Calculated properties

## RbLi2BiBr3Cl3 [P1, #1]
evGW0@r2SCAN results
calculated band gap: 5.98 eV

## La2Zn3Al [Cm], on the lattice of Y2Zn3Al
SG4 results
density of states within about 0.2 eV of the Fermi level: 0.658 states/eV per atom

## PtAu3 [C2/m]
r²SCAN results
longest distance from Pt to its first shell of neighbours: 2.940 Å

## potassium thallium lead bromide (KTlPb2Br6) [R3, #146]
HSE06 results
calculated smallest direct gap: 3.176 eV

## V5Al intermetallic [Cmmm, #65], at 20 GPa
PBEsol results
lowest optical phonon at the zone centre (negative if imaginary): 163.5 cm⁻¹

## γ-WO3, under uniaxial strain of +1% in the [010] direction
PBEsol results
remark: doubtful: the cells may differ in a second way, such as a distortion that only some of them made, so their differences needn't come from the stated change
lowest optical phonon at the zone centre (negative if imaginary): 29.38 cm⁻¹

## barium aluminum gallium oxide (BaAlGaO4) [P1, #1]
LDA results
remark: doubtful: the cell and its end members may not have kept one structure
energy of mixing from BaAl2O4 and BaGa2O4 in the C2 structure: 10.89 meV/atom

## MgZn3O4 [P-4m2]
PBEsol results
remark: without LO-TO splitting
top optical phonon: 593 cm-1

## barium strontium tin telluride (Ba3SrSn2Te6) [Cm, #8]
PBEsol results
shear modulus (Hill average): 19.04 GPa
Young's modulus (Hill average): 48.49 GPa
highest zone-centre vibration of the computed cell: 134.9 cm⁻¹
energy of mixing from Ba2SnTe3 and Sr2SnTe3 in the P-3m1 structure: 2.025 meV/atom
Poisson's ratio (Hill average): 0.273
longitudinal speed of sound in a polycrystal: 3.314 km/s

## CrHfAs2 [P-3m1], -1% biaxial strain in the (0001) plane
SCAN results
density of states within about 0.4 eV of the Fermi level: 0.394 states/eV per atom
largest spin moment on one atom: 3.237 μB

## L12 Fe3Pt, +1.2% biaxial strain parallel to (110)
HSE06 results
volume: 13.4 Å³/atom
experimental value: unstrained Fe3Pt (Pm-3m): volume 14.49 Å³/atom (diffraction)

## yttrium nickel boride (YNiB2) [Amm2, #38]
HSE06 results
density of states within about 0.2 eV of the Fermi level: 0.353 states/eV per atom
mean Fermi velocity: 3.977 10⁵ m/s
shear modulus (Hill average): 59.04 GPa
Young's modulus (Hill average): 154.6 GPa
Poisson's ratio (Hill average): 0.309
longitudinal speed of sound in a polycrystal: 6.421 km/s

## Fe2As2O7 [C2/m, #12]
HSE06 results
remark: doubtful: it relaxed to a cell whose proportions differ from the given one's by over 8%
volume: 12.2 Å³/atom

## cesium strontium cadmium bromide (Cs2SrCdBr6) [Fm-3m, #225]
PBEsol results
mean electron mass: 0.30 m_e

## trigonal AgC2N3 [P3121], +1% uniaxial strain along [1-100]
PBEsol results
calculated band gap: 2.94 eV

## SnSiS4 [I-4], on the lattice of GeSiS4
r²SCAN results
calculated band gap: 2.56 eV

## beta-ZrSi, under uniaxial strain of +2.4% in the [010] direction
HSE06 results
remark: without LO-TO splitting
top optical phonon: 399 cm-1

## MoCo2NiAl2 intermetallic [I4mm, #107]
HSE06 results
remark: doubtful: it relaxed to a cell whose proportions differ from the given one's by over 8%
calculated band gap: 0.00 eV

## CdSn2Se2Te [P3m1, #156]
PET-OMAD-S (machine-learned potential) results
shear modulus (Hill average): 8.91 GPa
Young's modulus (Hill average): 25.03 GPa
elastic constant C11: 75.92 GPa
elastic constant C12: 37.10 GPa
elastic constant C13: 49.61 GPa
elastic constant C33: 45.06 GPa

## Fe3Ni3Sb2As [P-6, #174]
r²SCAN results
remark: not the ground state
calculated band gap: 0.00 eV

## copper mercury titanium sulfide (Cu2HgTiS4) [I-42m, #121]
PBEsol results
remark: without LO-TO splitting
top optical phonon: 410 cm-1

## NiSiO3 [R3c]
PBEsol+DMFT results
calculated band gap: 5.61 eV

## HfNb2Au intermetallic [P4/mmm, #123]
HISS results
lowest optical phonon at the zone centre (negative if imaginary): 77.77 cm⁻¹

## VRhSn intermetallic [F-43m, #216], lattice fixed to that of TaRhSn
HSE06 results
calculated band gap: 1.33 eV

## NbS2IBr [P-1, #2]
HSE06+D3(BJ) results
remark: without LO-TO splitting
top optical phonon: 617 cm-1

## In3AlAsSb3 [Pm]
SOGGA results
energy of formation: -0.04 eV/atom

## GeCu2O4 [Fddd, #70], +1% biaxial strain parallel to (110)
PBEsol results
remark: doubtful: it relaxed to a cell whose proportions differ from the given one's by over 8%
largest spin moment on one atom: 0.557 μB
energy relative to the unstrained cell: 0.979 meV/atom
mean in-plane stress, positive in tension: 1.424 GPa
experimental value: GeCu2O4 (I41/amd): ordered moment 0.89 μB (for Cu, roughly, at 2 K, by neutron diffraction, on a powder)

## lanthanum palladium silicide (LaPdSi) [P-6m2, #187]
r2SCAN+SOC results
energy of formation: -0.97 eV/atom

## Ta2TiIr [Fm-3m]
mBEEF results
energy of formation: -0.37 eV/atom

## potassium tantalum nitride (KTaN2) [I-42d, #122]
vdW-DF2 results
volume: 19.4 Å³/atom

## YLuAl2 intermetallic [P4/mmm, #123]
PET-OMat-S (machine-learned potential) results
volume: 22.5 Å³/atom

## Mg2AlIn3Se8 [R-3m]
PBEsol results
remark: doubtful
mean electronic relative permittivity: 7.873
long-wavelength refractive index (mean over directions): 2.806